Simulation summary

DFT-r2SCAN run on gallium(III) arsenide (GaAs) finished: atomic volume = 22.7 A^3/atom; vs observed: volume 22.59 Å³/atom (diffraction)
PET-OMat-S (machine-learned potential) run on W3MoO12 in #75, -2% equibiaxial strain in (100) finished: atomic volume = 13.7 A^3/atom
DFT-PBE run on SnGe3Si8 in P3m1, +2% uniaxial strain along [0001] finished: atomic volume = 22.6 A^3/atom
PET-MAD-S 1.6 (machine-learned potential) run on Ca3BeF8 in #65 finished: atomic volume = 12.2 A^3/atom